| Formula | Symmetry | Case | Method | Remark | Result | expt. |
|---|---|---|---|---|---|---|
| Cu2O, doped with 10^20.7 cm⁻³ Li, grown at 1060 °C with anion share 1 | - | - | HSE06 defect energies in mass-action equilibrium | a lower limit | log₁₀ of the solubility C_sol in cm⁻³ 21.50 | - |
| GaP containing 10^19.7 Zn atoms/cm³, grown at 1000 °C and anion richness 0.6 (0 = anion-poor, 1 = anion-rich) | - | - | VASP (PBEsol with hybrid band edges) | - | log₁₀(p/cm⁻³) 19.45; log10(compensating charge concentration [cm^-3]) 19; solute supersaturation Δμ -0.0347 eV | - |
| LaCoSi3O9 | P-6c2 | - | DFT (r2SCAN) | - | density 4.18 g cm⁻³; energy relative to competing phases 101 meV atom⁻¹; E_coh 6.25 eV/atom | - |
| rhombohedral Hf₂FeTe₂ | R3m, rhombohedral | - | r2SCAN+rVV10 | - | E_form -0.23 eV/atom | - |
| TiPt3 | C2/m | - | DFT (r2SCAN) | - | density 17.38 g cm⁻³; energy relative to competing phases 52 meV atom⁻¹; E_coh 6.30 eV/atom; total DOS at the Fermi energy 0.56 per eV per atom | - |
| tetragonal ThCa₂Si₂ | P4/mbm, tetragonal | - | the learned potential PET-MAD, at its own relaxed structure and not DFT's | - | V_0 (MLIP-relaxed structure) 26.35 Å^3/atom; MLIP formation energy (MLIP-relaxed structures) -0.352 eV/atom; energy relative to competing phases from a machine-learning potential at its own optimized geometries 283 meV atom⁻¹ | - |
| rhombohedral AlSrGeH | R-3m, rhombohedral | - | r2SCAN+rVV10 | - | average volume per atom 20.6 Å^3/atom | - |
| Pa2C2BrCl | P4mm | - | DFT (r2SCAN) | - | energy relative to competing phases 30 meV atom⁻¹ | - |
| Ca2La2Ni6H | Cm | no spin | DFT (r2SCAN) | - | E_form -0.22 eV/atom | - |
| tetragonal LiAlO₂ (lithium aluminate) | P4₁2₁2, tetragonal | - | DFT (r2SCAN) | - | E_form -2.97 eV/atom | formation enthalpy -1190 kJ/mol (298 K, Kubaschewski's thermochemical tables) |
| GaN: GaN with 1 C, 1 Mg and 1 H added, and 1 Ga and 2 N removed, structure 68c861 | - | - | Our DFT code (PBEsol) | - | energy change from the start -0.95 eV | - |
| InAl3O6 | Pna21 | - | DFT (r2SCAN) | - | density 4.81 g cm⁻³; energy relative to competing phases 43 meV atom⁻¹; E_coh 5.92 eV/atom | - |